PBE+D3(BJ) gives SrGaSiH (space group P3m1) (+2% biaxial strain in the (0001) plane, other dimensions held) (remark: doubtful: the gap is so narrow that the bands may be inverted) a hole effective mass m_h* harmonically averaged over directions of 0.588 m₀.
DFT (PBEsol) gives Sc2SbP (space group P4/mmm) a longitudinal wave velocity of the polycrystalline aggregate of 5.617 km/s, a transverse wave speed c_T in a polycrystalline solid of 3.194 km/s and a θ_D^el of 380.9 K.
DFT (PBEsol) predicts that VW2N3 (space group P-6m2) has a density of electronic states g(E) within roughly 0.2 eV on either side of the Fermi level of 0.470 states/eV per atom, a VRH shear modulus G of 219.6 GPa, an E_Hill of 553.3 GPa, a single-crystal elastic constant C11 of 690.3 GPa, a single-crystal elastic constant C12 of 182.4 GPa and a single-crystal elastic constant C13 of 228.6 GPa.
When CaS (Fm-3m) is measured, the volume is 23.03 Å³/atom (diffraction). DFT (PBE) gives rock-salt calcium sulfide a volume per atom of 23.3 Å³ per atom.
Experimentally, LaCuO2 (R-3m) has a volume of 18.10 Å³/atom (diffraction). PET-OMAD-S+D3(BJ) (machine-learned potential) predicts that delafossite LaCuO2 (space group R-3m) (remark: doubtful: it relaxed to a cell whose proportions differ from the given one's by over 8%) has a volume per atom of 17.3 Å³ per atom.
r2SCAN meta-GGA gives ordered Si0.5Ge0.25Sn0.25 (space group P-4m2) (ε_biax = -1% in the (001) plane) a length of lattice vector a of 4.041 angstrom, a c-axis length of 5.844 angstrom, a crystallographic density D_x of 4.307 g cm⁻³, a nearest-neighbor distance averaged over all atoms of 2.463 angstrom, a shortest bond length from Si to its first coordination sphere of 2.431 angstrom and a longest Si bond length in the first coordination shell of 2.559 angstrom.
r2SCAN meta-GGA gives IrCuIn2 (space group P4/mmm) an in-plane ρ_0 × λ (⊥ c) of 11.97 10⁻¹⁶ Ω m² and a ρλ along the c-axis of 15.13 10⁻¹⁶ Ω m².
As measured, BAs (F-43m) at ambient pressure has a volume of 13.63 Å³/atom (diffraction). PET-OMat-S (machine-learned potential) gives c-boron arsenide (at a pressure of 5 GPa) a volume per atom of 13.5 Å³ per atom.
modified Tersoff (force field) gives 2H-silicon (+0.8% axial strain in the [11-20] direction) a ΔE vs. the undeformed cell of 0.665 meV/atom and a uniaxial stress σ (positive in tension) of 1.333 GPa.
DFT (PBEsol) predicts that ordered Mg0.5Zn0.5O (space group P4/mmm) has a bulk modulus of 174 GPa.
DFT (PBEsol) predicts that In3La (space group Pm-3m) has a bulk modulus of 59 GPa.
Measurements on AlPdLi2 (F-43m) find a volume of 13.72 Å³/atom (diffraction). DFT (PBEsol) predicts that AlPdLi2 (space group F-43m) has a volume per atom of 13.7 Å³ per atom.
DFT (PBEsol) gives NbZrC2 (space group P4/mmm) (1/1 superlattice) a volume per atom of 11.8 Å³ per atom.
PET-OMAD-S (machine-learned potential) gives L10 ZnPt a single-crystal elastic constant C44 of 80.13 GPa, a Poisson's ratio from the Hill-averaged bulk and shear moduli of 0.340, a longitudinal wave velocity of the polycrystalline aggregate of 4.221 km/s, a transverse wave speed c_T in a polycrystalline solid of 2.081 km/s and a θ_D^el of 289.0 K.
Measurements on BaS (Fm-3m) find a highest zone-centre phonon of 150 cm⁻¹ (infrared reflection TO mode). DFT (PBE) predicts that rock-salt BaS (space group Fm-3m) (remark: without LO-TO splitting) has an ω_max(Γ) of 135 1/cm.
PET-OMat-S (machine-learned potential) predicts that VHfCSi (space group P4/mmm) has a VRH shear modulus G of 69.81 GPa, an E_Hill of 180.6 GPa, a single-crystal elastic constant C11 of 203.1 GPa, a single-crystal elastic constant C12 of 135.8 GPa, a single-crystal elastic constant C13 of 51.53 GPa and a single-crystal elastic constant C33 of 454.1 GPa.
PET-OMAD-S (machine-learned potential) gives ScHfN2 (space group P4/mmm) a VRH shear modulus G of 176.4 GPa, an E_Hill of 420.0 GPa, a highest Gamma-point phonon wavenumber of the calculated cell of 531.5 1/cm, an alloy formation enthalpy from the Fm-3m parent compounds HfN and ScN of -79.20 meV/atom, a Poisson's ratio from the Hill-averaged bulk and shear moduli of 0.190 and a longitudinal wave velocity of the polycrystalline aggregate of 7.029 km/s.
When unstrained TiB2 (C32 hexagonal, P6/mmm) is measured, the resistivity is 9 μΩ cm. DFT (PBEsol) predicts that AlB2-type titanium diboride (space group P6/mmm) (ε_biax = +2% in the (0001) plane) (remark: doubtful) has a ρ(300 K) of 7.1 μΩ-cm.
In the lab, Mo (Im-3m) shows a density of 10220 kg/m³ (>99% pure) and a = 3.15 Å. DFT (PBEsol) gives body-centered cubic molybdenum a crystallographic density D_x of 10.37 g cm⁻³, a nearest-neighbor distance averaged over all atoms of 2.713 angstrom, a length of lattice vector a of 3.132 angstrom and an average distance from the Mo site to its 8 nearest neighbors of 2.713 angstrom.
PET-OMAD-S (machine-learned potential) gives CuRuWTi (space group P4mm) (remark: without LO-TO splitting) an ω_max(Γ) of 274 1/cm.
r2SCAN meta-GGA gives zeta′-SnAu5 a ρλ along the c-axis of 14.84 10⁻¹⁶ Ω m².
DFT (PBEsol) predicts that Al4Os3Ru (space group Im-3m) has a longitudinal wave velocity of the polycrystalline aggregate of 5.832 km/s, a transverse wave speed c_T in a polycrystalline solid of 3.195 km/s and a θ_D^el of 446.8 K.
Experiment gives unstrained BN (P-6m2) an optical gap of 6.04 eV (deep-UV cryogenic micro-photoluminescence of the exciton). rev-vdW-DF2 predicts that BN (boron nitride) (space group P-6m2) (ε_biax = -3% in the (0001) plane) has a calculated energy gap of 4.45 eV.
As measured, unstrained AlP (zincblende, F-43m) has a smallest direct gap of 3.62 eV (298 K). GW (G0W0@PBE) predicts that zinc-blende aluminum phosphide (+1.6% axial strain in the [001] direction) has a calculated minimum direct band gap of 4.129 eV.
Experimentally, TiSe2 (P-3m1) has a volume of 21.80 Å³/atom (diffraction). DFT-LDA gives TiSe2 (space group I41/amd) a volume per atom of 20.7 Å³ per atom.
Experimentally, SiC (3C, F-43m) at ambient pressure has an electron mass of 0.32 m_e (conductivity). DFT (PBE) predicts that 3C-silicon carbide (at a pressure of 9 GPa) has an effective mass of electrons of 0.29 m₀.
MACE-MPA-0 (machine-learned potential) gives TaHfC2 (space group P4/mmm) a single-crystal elastic constant C44 of 211.6 GPa, a Poisson's ratio from the Hill-averaged bulk and shear moduli of 0.216, a longitudinal wave velocity of the polycrystalline aggregate of 6.863 km/s, a transverse wave speed c_T in a polycrystalline solid of 4.132 km/s and a θ_D^el of 597.7 K.
Experiment gives NbC (Fm-3m) a bulk modulus of 311 GPa (NaCl type). DFT (PBEsol) predicts that rock-salt niobium carbide has a bulk modulus of 322 GPa.
DFT (PBEsol) gives Zn2CdS3 (space group I-4m2) a hole effective mass m_h* harmonically averaged over directions of 0.331 m₀.
Experiment gives NaI (Fm-3m) a volume of 33.90 Å³/atom (diffraction). DFT (PBEsol) gives NaCl-type sodium iodide a volume per atom of 32.9 Å³ per atom.
When unstrained SnO2 (P42/mnm) is measured, the Poisson's ratio is 0.29 (298 K). When unstrained SnO2 (cassiterite (rutile structure), P42/mnm) is measured, the C33 is 449.6 GPa (298 K) and the C44 is 103.1 GPa (298 K). DFT (PBEsol) gives rutile tin dioxide (space group P42/mnm) (ε_biax = -1% in the (001) plane) a single-crystal elastic constant C33 of 407.8 GPa, a single-crystal elastic constant C44 of 93.70 GPa, a ΔE vs. the undeformed cell of 2.452 meV/atom, a ⟨σ_∥⟩ (tension positive) of -2.928 GPa and a Poisson's ratio from the Hill-averaged bulk and shear moduli of 0.311.
BLYP+SOC gives NbTaC (space group P3m1) an enthalpy of formation of -0.58 eV atom⁻¹.